formula; space group; case; theory; remark; result; experimental value
NaAuClI; Pmm2, orthorhombic; -; PBEsol+D3; -; mean electron mass 0.21 electron masses; -
SrSnTi₂O₆; I-42m, tetragonal; -; PBE+U; doubtful; mean electron mass 0.76 electron masses; -
orthorhombic chromium orthovanadate; Cmcm, orthorhombic; under biaxial strain of +2.4% in the (010) plane; DFT (PBEsol); "not the ground state; doubtful"; mean electron mass 0.98 electron masses; -
Zn₃GaN; Pm-3m, cubic; -; DFT (PBEsol); -; "lattice constant a 4.123 Å; density 6.629 g/cm³; mean distance to the nearest neighbour 2.232 Å"; -
SnWO₅; Pm, monoclinic; under biaxial strain of +0.75% in the (001) plane; DFT (PBEsol); -; "lattice constant a 3.823 Å; lattice constant b 3.806 Å; lattice constant c 6.744 Å; density 6.559 g/cm³; mean distance to the nearest neighbour 1.899 Å; shortest distance from Sn to its first shell of neighbours 1.951 Å"; -
K₂TaVO₆; P4/mmm, tetragonal; keeping the K₂TaNbO₆ lattice; r2SCAN meta-GGA; -; computed smallest direct gap 0.826 eV; -
TiZnGa₂; P4/mmm, tetragonal; uniaxial ε_[001] = +1.5%, ε⊥ = 0; DFT (PBEsol); -; "density of states within about 0.2 eV of the Fermi level 0.312 states/eV per atom; mean Fermi velocity 6.282 10⁵ m/s"; -
FeB₂N₃; R32, rhombohedral; under biaxial strain of -2.4% in the (0001) plane; rev-vdW-DF2; -; net moment 0.17 μB per atom; -
B₄NP₃; R3m, rhombohedral; -; PET-MAD-S 1.6 (machine-learned potential); -; elastic constant C44 154.6 GPa; -
magnesium silicon arsenide; R-3m, rhombohedral; -; DFT (PBE); -; "density of states within about 0.2 eV of the Fermi level 0.428 states/eV per atom; mean Fermi velocity 6.365 10⁵ m/s"; -
RuRhAl₂; P4/mmm, tetragonal; ε_[110] = -1%, uniaxial; DFT (PBE); -; "density of states within about 0.2 eV of the Fermi level 0.427 states/eV per atom; mean Fermi velocity 5.288 10⁵ m/s; energy relative to the unstrained cell 1.212 meV/atom; uniaxial stress, positive in tension -2.955 GPa"; -
ordered Sn₀.₂₅Ge₀.₂₅Si₀.₅O₂; Cmm2, orthorhombic; -; RPBE+D3; -; mean electron mass 0.31 electron masses; -
tetragonal monostrontium ruthenate; I4/mcm, tetragonal; under biaxial strain of +1% in the (001) plane; r2SCAN meta-GGA; -; net moment 0.40 μB per atom; SrRuO3 (Pnma): net moment 0.324 μB/atom (roughly, extrapolated to 0 K, by SQUID magnetometry, on a single crystal)
ordered MoS₁.₅Se₀.₅; P3m1, trigonal; ε_[1-100] = +0.5%, uniaxial; MACE-MPA-0+D3(BJ) (machine-learned potential); -; volume 18.4 Å³ per atom; -
Ba₂HfPbO₆; P4/mmm, tetragonal; -; DFT (PBE); doubtful: it includes the strain energy of another functional's geometry; energy of formation -2.47 eV per atom; -
ordered In₀.₂₅Ga₀.₇₅N; Cm, monoclinic; under biaxial strain of +3% in the (100) plane; r2SCAN+rVV10; -; computed smallest direct gap 1.180 eV; In0.25Ga0.75N (alloy, P63mc): band gap 2.55 eV (film, 105 nm, 295 K, optical transmission)
GaAl₂PAs₂; P3m1, trigonal; -; HSE06 hybrid DFT; -; computed smallest direct gap 2.153 eV; -
SiSSe; P3m1, trigonal; -; r2SCAN+rVV10; -; volume 20.0 Å³ per atom; -
Cr₄CN₃; Pm-3m, cubic; at p = 7.5 GPa; LDA (VWN); -; "density of states within about 0.2 eV of the Fermi level 0.868 states/eV per atom; spin polarisation near the Fermi level 20.83 %; largest spin moment on one atom 1.600 μB"; -
In₆TeS₅; -; atomically thin sheet, uniaxial strain εxx = +1.5%, x ∥ shortest lattice vector; DFT (PBEsol); -; "mean distance to the nearest neighbour 2.545 Å; height between the outermost atoms 5.475 Å; shortest distance from S to its first shell of neighbours 2.510 Å; longest distance from S to its first shell of neighbours 2.541 Å; transverse strain in the plane -0.409 %"; -
TiVO₄; Cm, monoclinic; under biaxial strain of +1.2% in the (010) plane; MACE-MPA-0 (machine-learned potential); -; volume 12.4 Å³ per atom; -
BaAl2SnO6; I-42m; -; r2SCAN meta-GGA; -; volume 10.9 Å³ per atom; -
K2PdCl4; P4/mmm; -; DFT (PBEsol); doubtful; hole mass (harmonic mean over directions) 2.650 m_e; -
CsCl-type ScRu; -; -; DFT (PBEsol); without LO-TO splitting; top optical phonon 220 cm⁻¹; -
hafnium(IV) selenide; P-3m1, trigonal; keeping the HfS₂ lattice; rev-vdW-DF2; -; bulk modulus 76 GPa; -
ordered NiGe₀.₅Si₀.₅; Pmn2₁, orthorhombic; -; DFT-LDA; doubtful: it includes the strain energy of another functional's geometry; energy of formation -0.46 eV per atom; -
HfAuAl; F-43m, cubic; -; DFT (PBEsol); -; "Poisson's ratio (Hill average) 0.300; longitudinal speed of sound in a polycrystal 4.460 km/s; transverse speed of sound in a polycrystal 2.385 km/s; elastic Debye temperature 292.3 K"; -
SnHfO₄; P-42₁m, tetragonal; -; r2SCAN meta-GGA; -; volume 12.3 Å³ per atom; -
Sb2PClI2; Pmc21; -; PBE+D3(BJ); -; hole mass (harmonic mean over directions) 0.864 m_e; -
Ga3Al3P4As2; Pmm2; -; DFT (PBE); -; "lattice constant a 3.951 Å; lattice constant b 3.951 Å; lattice constant c 16.72 Å; density 3.588 g/cm³; mean distance to the nearest neighbour 2.405 Å; shortest distance from Ga to its first shell of neighbours 2.401 Å"; -
Sn₂GePb; P-4m2, tetragonal; -; DFT (PBE); -; energy of formation 0.12 eV per atom; -
YSi₂TaO₈; I-4m2, tetragonal; -; SevenNet-l3i5 (machine-learned potential); without LO-TO splitting; top optical phonon 1036 cm⁻¹; -